{"compound": "tetragonal ordered Mo0.5W0.5O3", "space_group": "P4mm, #99", "method": "PBE", "remark": "doubtful: the cell and its end members may not have kept one structure", "mixing enthalpy with respect to P4/nmm WO3 and P4/nmm MoO3 [meV per atom]": 3.979}
{"compound": "trigonal ordered Cd0.5Hg0.5Se", "space_group": "P3m1, #156", "system": "(11-20) slab, slab thickness = 6.6 Å", "method": "r2SCAN", "ionization energy [eV]": 6.0}
{"compound": "hexagonal diamond (C)", "system": "(10-11) slab, 8.7-Å-thick slab passivated with hydrogen", "method": "optB88-vdW", "ionization energy [eV]": 3.6}
{"compound": "monoclinic ordered LiAl0.75Ga0.25O2", "space_group": "C2, #5", "method": "HSE06@PBE", "computed Eg [eV]": 5.8}
{"compound": "rhombohedral NaLiGeTeO6", "space_group": "R3, #146", "method": "MACE-MPA-0 (machine-learned potential)", "modulus of rigidity (Hill average) [GPa]": 30.12, "isotropic Young's modulus in the Voigt–Reuss–Hill (VRH) scheme [GPa]": 75.48, "stiffness matrix element C11 [GPa]": 204.2, "stiffness matrix element C12 [GPa]": 80.22, "stiffness matrix element C13 [GPa]": 4.98, "stiffness matrix element C33 [GPa]": 38.94}
{"compound": "hexagonal HfMoN2", "space_group": "P-6m2, #187", "system": "neutral V(Mo), 32-atom supercell, elemental reference states", "method": "RPBE", "remark": "doubtful: it includes the strain energy of another functional's geometry", "energy of formation [eV]": -0.5}
{"compound": "monoclinic ordered Hf0.5Zr0.5O2", "space_group": "P2_1, #4", "system": "(001) slab, slab thickness = 10.5 Å", "method": "PBE", "remark": "doubtful: it includes the strain energy of another functional's geometry", "γ_surf [J/m^2]": 2.4}
{"compound": "PdNiSn2", "space_group": "Pmn21", "system": "(100) surface, 7.7 Å film", "method": "PBEsol", "γ_surf [J/m^2]": 1.3}
{"compound": "hexagonal CaCuP", "space_group": "P6_3/mmc, #194", "system": "(11-20) slab, slab thickness = 6.1 Å", "method": "rev-vdW-DF2", "ionization energy [eV]": 4.4}
{"compound": "hexagonal ordered Al0.75Ga0.25N", "space_group": "P6_3mc, #186", "method": "PBE", "mixing enthalpy with respect to P63mc GaN and P63mc AlN [meV per atom]": 3.268}
{"compound": "TiSSe", "system": "neutral S(Se) in a sheet, 36-atom supercell, elemental reference states", "method": "PBEsol", "energy of formation [eV]": -0.3}
{"compound": "4H-ZnS", "space_group": "P6_3mc, #186", "system": "neutral V(Zn) (site 1 of 2), +1.6% biaxial strain in the (0001) plane, 32-atom supercell", "method": "PBEsol", "remark": "doubtful: the moment doesn't fit the electron count, so bands are partly filled on this k-mesh", "total spin moment ms of the cell [μ_B]": 0.567, "maximum atom-resolved spin moment [μ_B]": 0.092}
{"compound": "trigonal ordered VSSe0.5Te0.5", "space_group": "P3m1, #156", "system": "In(V) (next to 3 Se and 3 Te), 25% In doping", "method": "HSE03", "total spin moment ms of the cell [μ_B]": 3.239, "maximum atom-resolved spin moment [μ_B]": 1.218}
{"compound": "monoclinic HfPt2Se6", "space_group": "C2/m, #12", "system": "2D form, 1-layer slab", "method": "MACE-MPA-0+D3(BJ) (machine-learned potential)", "cleavage energy Ecl [J/m^2]": 0.6}
{"compound": "Au3Cd", "space_group": "Pm-3m", "method": "MS2", "average DOS within approximately ±0.2 eV of the Fermi level [states/eV per atom]": 0.316}
{"compound": "tetragonal Au", "space_group": "I4/mmm, #139", "system": "(001) slab, slab thickness = 7.2 Å", "method": "PBEsol", "remark": "doubtful", "average nearest-neighbor distance [Å]": 2.794, "shortest interatomic distance d_min [Å]": 2.788}
{"compound": "monoclinic ordered Mg0.125Cd0.125Zn0.75O", "space_group": "Cm, #8", "system": "P(O) (site 2 of 6), site fraction 1/16", "method": "PBE+D3(BJ)", "remark": "doubtful", "total spin moment ms of the cell [μ_B]": 0.333, "maximum atom-resolved spin moment [μ_B]": 0.201}
{"compound": "Cu2Cd5", "space_group": "P63/mmc", "system": "neutral H interstitial, 28-atom cell", "method": "r2SCAN", "average DOS within approximately ±0.4 eV of the Fermi level [states/eV per atom]": 0.224}
{"compound": "rhombohedral Si", "space_group": "R-3m, #166", "system": "Sb(Si), 1-in-32 doping, with -2.4% equibiaxial strain parallel to (111)", "method": "PET-OMAD-S (machine-learned potential)", "substitution energy E_sub [eV]": 1.1}
{"compound": "rhombohedral Al2O3", "space_group": "R3m, #160", "system": "(11-20) slab, slab thickness = 6.0 Å", "method": "r2SCAN", "ionization energy [eV]": 6.9}
{"compound": "ordered TiSTe0.25Se0.75", "system": "P(Se) in a sheet, site fraction 1/9", "method": "PBEsol", "cell parameter a [Å]": 6.858, "out-of-plane distance between the outermost atoms [Å]": 3.287, "average nearest-neighbor distance at the 3-coordinate dopant site [Å]": 2.425, "per-atom area change ΔA/A0 [%]": -0.530}
{"compound": "cubic PdSbTe", "space_group": "P2_13, #198", "method": "PBE", "cell parameter a [Å]": 6.638, "measured": "a = 6.533 Å"}
{"compound": "hcp Ni", "system": "(11-20) slab, slab thickness = 6.2 Å", "method": "PBE", "average nearest-neighbor distance [Å]": 2.395, "film thickness measured between the outermost atomic centers [Å]": 4.765, "shortest interatomic distance d_min [Å]": 2.383}
{"compound": "Ni2SbAs", "space_group": "P-6m2", "method": "r2SCAN", "average DOS within approximately ±0.2 eV of the Fermi level [states/eV per atom]": 0.442, "average vF [10⁵ m/s]": 6.329}